Compound; Space group; Case; experimental value; Theory; Result
Al; -; -; plasma energy = 15.2 eV (from fit of measured dielectric function to free-electron model, optical), product of resistivity and mean free path = 7.6 10⁻¹⁶ Ω m² (single crystal, by Fuchs' model, residual resistivity against thickness); RPBE; "electronic density of states near the Fermi level (within about 0.2 eV) 0.411 states/eV per atom; direction-averaged ωp 12.47 eV; directionally averaged resistivity–mean free path product 5.017 10⁻¹⁶ Ω m²"
WTaN2; P3m1, No. 156; cell parameters taken from WMoN2; -; GGA-PBE; "electronic density of states near the Fermi level (within about 0.2 eV) 0.762 states/eV per atom; average Fermi velocity 2.660 10⁵ m/s"